spinel cobalt chromite (space group Fd-3m) by vdW-DF-cx -> computed direct gap Eg^dir 0.39 eV [expt.: band gap = 2.5 eV (single crystal, 10 K, optical conductivity onset from reflectivity)]
defect chalcopyrite zinc gallium selenide, geometry optimized with r2SCAN by QSGW -> computed Eg 3.35 eV [expt.: band gap = 2.47 eV (powder, 295 K, diffuse reflectance)]